Compound  Case  measured  Functional  Calculated band-gap energy [eV]
wurtzite GaP  under biaxial strain of +3% in the (0001) plane, other dimensions fixed  GaP (P63mc): band gap 2.19 eV (nanostructure, film, 10 K, photoluminescence excitation)  GW (G0W0 from PBE)  1.40